Mo3Co3C (Fd-3m): calculated and measured properties

Lattice constant a: measured: 11.058 Å (295 K, time-of-flight powder neutron diffraction) | calculated: GGA-PBE 11.04 Å